| compound | symmetry | system | expt. | theory | remark | result |
|---|---|---|---|---|---|---|
| ThCN | C2/m | - | - | HSE06 | - | net magnetization 0.00 μB per atom |
| RhKO<sub>2</sub> | R-3m | - | - | PBE | - | volume per atom 13.0 Å^3/atom |
| RbMnCrSe2 | P3m1 | - | - | r²SCAN | - | volume per atom 25.9 Å^3/atom |
| CoCO<sub>2</sub>Br<sub>2</sub> | I-42d | transition: Néel | - | r2SCAN+rVV10 fit to orders | - | mean-field T_N from exchange constants fitted to magnetic orderings 213 K; paramagnetic Curie temperature θ<sub>p</sub> by total-energy mapping of magnetic orders -222 K; magnon bandwidth from energy mapping 37 meV; magnon velocity from energy mapping 14.8 km s⁻¹ |
| marcasite-type RuTe<sub>2</sub> | Pnnm | - | RuTe2 (pyrite, Pa-3): density = 9.066 g/cm³ | r²SCAN | - | D<sub>calc</sub> 8.53 g/cm³; decomposition energy ΔE<sub>d</sub> (compound minus competing phases) -398 meV atom⁻¹; cohesive energy of the solid 4.01 eV atom⁻¹ |
| W<sub>2</sub>FeRbO<sub>8</sub> | P-3m1 | - | - | r²SCAN | - | net magnetization 0.00 μB per atom |
| LuSCl | P63mc | - | - | r2SCAN+rVV10 | - | ΔH<sub>f</sub> -2.38 eV atom⁻¹ |
| MgZnSeS | P3m1 | - | - | the RPA on the volume (on PBEsol's orbitals) | - | RPA atomic volume 22.76 Å^3/atom |
| MnO<sub>2</sub> | Pa-3 | - | MnO2 (P42/mnm): volume = 9.21 Å³/atom (diffraction) | r2SCAN+U | - | volume per atom 8.6 Å^3/atom |
| Mo<sub>3</sub>As<sub>2</sub>O<sub>12</sub> | P31m | - | - | PBE | - | D<sub>calc</sub> 3.73 g/cm³; decomposition energy ΔE<sub>d</sub> (compound minus competing phases) 25 meV atom⁻¹; cohesive energy of the solid 5.37 eV atom⁻¹ |
| Ca5Ni2O8 | Immm | - | - | r2SCAN+U | - | D<sub>calc</sub> 3.82 g/cm³; decomposition energy ΔE<sub>d</sub> (compound minus competing phases) 91 meV atom⁻¹ |
| Bi<sub>2</sub>Tl<sub>4</sub>SrCs<sub>2</sub> | I4/mmm | - | - | PBE | - | ΔH<sub>f</sub> -0.30 eV atom⁻¹ |
| Co<sub>3</sub>Fe | P4/mmm | - | - | r²SCAN | - | ΔH<sub>f</sub> -0.11 eV atom⁻¹ |
| W<sub>2</sub>NCl<sub>8</sub> | P-1 | - | - | r2SCAN+U+rVV10 | - | theoretical direct band gap 1.23 eV |
| Cs<sub>3</sub>CoO<sub>6</sub> | Ima2 | - | - | r2SCAN+U | - | ΔH<sub>f</sub> -1.13 eV atom⁻¹ |
| Cr<sub>4</sub>ScRbTe<sub>8</sub> | C2/m | - | - | r²SCAN | the magnetic order is undecided | maximum atomic magnetic moment μ<sub>max</sub> 3.22 Bohr magnetons; magnetization 0.00 T; energy of the lowest non-ferromagnetic order relative to the ferromagnetic state -1 meV per magnetic atom |
| OsGd<sub>2</sub>O<sub>7</sub> | Cmcm | - | - | r²SCAN | - | maximum atomic magnetic moment μ<sub>max</sub> 6.86 Bohr magnetons; magnetization 0.00 T; energy of the lowest non-ferromagnetic order relative to the ferromagnetic state -4 meV per magnetic atom |
| HfPtSi | F-43m | - | - | r²SCAN | - | D<sub>calc</sub> 11.92 g/cm³; cohesive energy of the solid 6.68 eV atom⁻¹ |
| NbBr4 | C2/m | - | - | PBE | - | ΔH<sub>f</sub> -0.92 eV atom⁻¹ |
| Tl3TaS4 | I-43m | - | - | PBE | - | net magnetization 0.00 μB per atom |
| Re<sub>3</sub>W<sub>2</sub>ScB<sub>4</sub> | Pmmm | - | - | r²SCAN | - | ΔH<sub>f</sub> -0.31 eV atom⁻¹ |
| Ta<sub>3</sub>Sr<sub>2</sub>O<sub>9</sub> | P4/mbm | - | - | r²SCAN | - | net magnetization 0.00 μB per atom |
| CsAg2TaTe4 | P2 | - | - | r²SCAN | - | net magnetization 0.00 μB per atom |
| Ga<sub>2</sub>AgNaTe<sub>4</sub> | I-4 | - | - | r²SCAN | - | ΔH<sub>f</sub> -0.51 eV atom⁻¹ |